## spinel FeCr2S4 (Fd-3m)
HSE results
m_spin(Fe): 3.45 Bohr magnetons
m_spin(Cr): 2.80 Bohr magnetons
experimental value: ordered moment 3.69 μB (for Fe, at 4 K, by neutron diffraction, on a powder), ordered moment 2.64 μB (cubic spinel, for Cr, 4 K, neutron powder diffraction)